Simulation summary

Compound; Symmetry; System; experiment; Method; Remark; Result
tetragonal Zn2AgKF6; P4/mmm; -; -; PBE0; -; computed band-gap energy 5.45 eV
triclinic C26H12S8; P-1; 1 GPa; C26H12S8 (P-1) at ambient pressure: volume = 12.85 Å³/atom (113 K, diffraction); SevenNet-l3i5+D3(BJ) (machine-learned potential); -; volume per atom 11.5 Å^3/atom
monoclinic As2SSe2; C2/m; 0.5 GPa; -; r2SCAN+D3(BJ); doubtful; threshold energy for strong absorption (10 per micrometer) 1.252 eV
tetragonal FeMnV; P4/nmm; -; -; MACE-MPA-0 (machine-learned potential); -; enthalpy of formation -0.11 eV atom⁻¹
hexagonal Cu11Ir; P-62m; constrained to the IrCo11 lattice; -; DFT (r2SCAN); -; "nearest-neighbor distance averaged over all atoms 2.467 angstrom; avg. NN distance at the Cu site (12 neighbors) 2.496 angstrom"
monoclinic WMoV4Ti2Si4; Cm; -; -; AM05; -; density of states within about 0.4 eV of the Fermi energy 0.740 states/eV per atom
tetragonal ZnPd4Co; P4/mmm; -; -; rVV10; -; bulk modulus 157 GPa
cubic Ga4LaCa; F-43m; -; -; hybrid DFT (HSE06); -; bulk modulus 60 GPa
hexagonal PdAg3Co12; P-6m2; -; -; DFT (PBEsol); -; enthalpy of formation 0.22 eV atom⁻¹
tetragonal CBrN; P4/nmm; -; -; optB88-vdW; -; computed band-gap energy 5.01 eV
trigonal GaHgCsF6; P312; -; -; DFT (PBEsol); doubtful: two programs disagree under PBEsol; mh* (harmonic average over directions) 8.457 m_e
orthorhombic PuGe; Pnma; +0.5% equibiaxial strain in (100); -; hybrid DFT (HSE06); -; computed band-gap energy 0.00 eV
rhombohedral Co7Mo3W2Nb; R3m; -; -; PET-OMat-S (machine-learned potential); -; volume per atom 12.9 Å^3/atom
NiTi2Te4; C2/m; -; -; PET-OMat-S (machine-learned potential); -; minimum optical phonon frequency ω_min at the Γ point (imaginary modes negative) 59.00 1/cm
Pb2SeS; P4/mmm; +1.5% biaxial strain in the (001) plane; -; MACE-MPA-0 (machine-learned potential); -; volume per atom 29.5 Å^3/atom
orthorhombic MgLi2Cl4; Cmmm; constrained to the Li2MgBr4 lattice; -; DFT (r2SCAN); doubtful; mh* (harmonic average over directions) 2.770 m_e
hafnium indium carbide MAX phase; P63/mmc; -; -; AM05; doubtful: it includes the strain energy of another functional's geometry; enthalpy of formation -0.77 eV atom⁻¹
monoclinic C6H6INO; P21; -; -; r2SCAN+D3(BJ); without LO-TO splitting; highest-frequency Γ mode without LO–TO splitting 3343 1/cm
orthorhombic Cu7Ru2; Immm; -; -; MACE-MPA-0 (machine-learned potential); -; volume per atom 12.6 Å^3/atom
orthorhombic GaCu3Pd4; Cmmm; Cmmm site ordering, fraction of unlike pairs = 33%; -; rMS-RPBEl; doubtful: it includes the strain energy of another functional's geometry; ΔE relative to the I4/mmm configuration 12.29 meV per atom
rhombohedral Al4Ga3InP8; R3m; -; -; hybrid DFT (HSE06); -; "lattice constant a 3.901 angstrom; cell length c 76.55 angstrom; mass per unit volume 3.357 g/cm^3; nearest-neighbor distance averaged over all atoms 2.373 angstrom"
cubic La2CaO4; Fd-3m; -; -; DFT (PBEsol); -; bulk modulus 97 GPa
tetragonal tellurium tetrachloride; I41/amd; -; -; rev-vdW-DF2; doubtful: two programs disagree under rev-vdW-DF2; electron band mass 1.18 m_e
cubic Fe3As; Pm-3n; -; -; DFT (PBEsol); -; bulk modulus 192 GPa